Task: estimate the optB88-vdW result for Pt3HfS8 in P-3m1, no. 164 (+3% biaxial strain in the (0001) plane, other dimensions held).
Answer: computed smallest valence-to-conduction band gap at the same k-point 0.964 eV

Task: estimate the DFT (LDA) result for AlGa2BAs4 in P-42m, no. 111.
Answer: computed smallest valence-to-conduction band gap at the same k-point 0.978 eV

Task: estimate the QSGW result for β-cristobalite aluminum orthophosphate.
Answer: computed smallest valence-to-conduction band gap at the same k-point 10.19 eV

Task: estimate the DFT (r2SCAN) result for InAlPSb in Pmm2 (on the lattice of InGaPSb).
Answer: computed smallest valence-to-conduction band gap at the same k-point 0.647 eV

Q: What does hybrid DFT (HSE06) give for Zn5S2SeTe2 in R3m, no. 160?
A: The computed smallest valence-to-conduction band gap at the same k-point is 1.292 eV.

Q: What does hybrid DFT (HSE06) give for Sr2Li2PAs in P-6m2, no. 187?
A: The computed smallest valence-to-conduction band gap at the same k-point is 2.041 eV and the mh* (harmonic average over directions) is 0.292 m₀.

As measured, SnO2 (tetragonal, P42/mnm) has a band gap of 3.6 eV.
Q: What does hybrid DFT (HSE06) give for fluorite-type stannic oxide?
A: The computed smallest valence-to-conduction band gap at the same k-point is 3.329 eV and the structural energy difference relative to the Pnma form is 125.0 meV per atom.

In experiments on unstrained V2O5 (Pmmn), the smallest direct gap is 2.3 eV (powder, diffuse reflectance).
Task: estimate the HSE06+D3(BJ) result for beta-vanadia (+1.2% biaxial strain in the (001) plane).
Answer: computed smallest valence-to-conduction band gap at the same k-point 3.347 eV, E(ε) − E(0) 2.449 meV per atom and mean in-plane stress (negative in compression) 2.864 GPa

Q: What does hybrid DFT (HSE06) give for Mg2CdZnO4 in P-4m2 (at 2 GPa)?
A: The computed smallest valence-to-conduction band gap at the same k-point is 2.951 eV.

Q: What does TASK give for Pb2CdMgN4 in I-4, no. 82 (remark: doubtful: the gap is so narrow that the bands may be crossed or inverted)?
A: The computed smallest valence-to-conduction band gap at the same k-point is 0.063 eV.

Q: What does AM05 give for Na2Cs2SeTe in P4mm, no. 99?
A: The computed smallest valence-to-conduction band gap at the same k-point is 2.110 eV.

Task: estimate the DFT (r2SCAN) result for Zn4NaAs3 in R-3m, no. 166.
Answer: computed smallest valence-to-conduction band gap at the same k-point 0.482 eV

Measurements on unstrained HgTe (zincblende, F-43m) find a band gap of 0.0 eV (298 K, zero-gap, direct).
Task: estimate the DFT (r2SCAN) result for mercuric telluride in P3_221, no. 154 (+2.4% shear strain between [11-20] and [0001]).
Answer: computed smallest valence-to-conduction band gap at the same k-point 1.105 eV

Q: What does DD-PBE0 give for AlGa3PAs3 in Amm2, no. 38 (+0.75% biaxial strain in the (001) plane)?
A: The computed smallest valence-to-conduction band gap at the same k-point is 1.384 eV.

Q: What does rev-vdW-DF2 give for SnPb3F4Br4 in Cm?
A: The computed smallest valence-to-conduction band gap at the same k-point is 2.491 eV.

Q: What does r²SCAN+SOC give for BiAgF4 in I4_1/amd, no. 141 (+2.4% biaxial strain in the (001) plane, other dimensions held)?
A: The computed smallest valence-to-conduction band gap at the same k-point is 2.927 eV.